Task: estimate the GFN1-xTB (tight binding) result for Ga3AlPAs3 (space group R3m) (+2.4% isotropic strain within the (11-20) plane).
Answer: lowest ω_opt(Γ) (< 0 if imaginary) 41.39 cm⁻¹

Q: What does r2SCAN give for SrCaN4 (space group C2) (+2% uniaxial strain along [010], other dimensions held)?
A: The lowest ω_opt(Γ) (< 0 if imaginary) is 142.2 cm⁻¹.

Q: What does MACE-MPA-0 (machine-learned potential) give for GaSb2O4Br (space group P4/mmm)?
A: The lowest ω_opt(Γ) (< 0 if imaginary) is -81.96 cm⁻¹.

Q: What does r2SCAN give for Pb4SSeTe2 (space group P3m1) (at the lattice parameters of Hg4SSeTe2)?
A: The lowest ω_opt(Γ) (< 0 if imaginary) is -39.45 cm⁻¹.

Q: What does MACE-MPA-0 (machine-learned potential) give for Mo4CoSi (space group I422)?
A: The lowest ω_opt(Γ) (< 0 if imaginary) is 95.49 cm⁻¹.

Q: What does PBEsol give for Sc3Si (space group P6_3/mmc)?
A: The lowest ω_opt(Γ) (< 0 if imaginary) is 81.59 cm⁻¹.

Q: What does LDA give for rhombohedral S (space group R-3) (at 0.5 GPa)?
A: The lowest ω_opt(Γ) (< 0 if imaginary) is 123.0 cm⁻¹.

Q: What does r2SCAN+D3(BJ) give for α-NSe (1 GPa)?
A: The lowest ω_opt(Γ) (< 0 if imaginary) is 39.35 cm⁻¹.

Task: estimate the HSE06 result for TaPd2Al (space group P4/mmm).
Answer: lowest ω_opt(Γ) (< 0 if imaginary) 115.8 cm⁻¹

Q: What does MACE-MPA-0 (machine-learned potential) give for Ta4Nb3 (space group P6/mmm) (-2.4% isotropic strain within the (0001) plane)?
A: The lowest ω_opt(Γ) (< 0 if imaginary) is 80.27 cm⁻¹.

Task: estimate the HSE06 result for SrGaTlS4 (space group P4/nbm).
Answer: lowest ω_opt(Γ) (< 0 if imaginary) 40.09 cm⁻¹

As measured, unstrained SnSe2 (P-3m1) has a thermal conductivity of 6.9 W/(m K) (single crystal, in the basal plane, 300 K, laser flash) and a thermal conductivity of 0.9 W/(m K) (single crystal, along c, 300 K, laser flash).
Q: What does r2SCAN+D3(BJ) give for 1T-tin diselenide (+1.5% isotropic strain within the (0001) plane)?
A: The lowest ω_opt(Γ) (< 0 if imaginary) is 123.8 cm⁻¹, the average lattice thermal conductivity at 300 K is 5.508 W m-1 K-1, the basal-plane (⊥ c) lattice thermal conductivity at T = 300 K is 7.693 W m-1 K-1, the κL along the c axis at 300 K is 1.137 W m-1 K-1 and the average lattice thermal conductivity of the isotopically pure crystal at 300 K is 5.599 W m-1 K-1.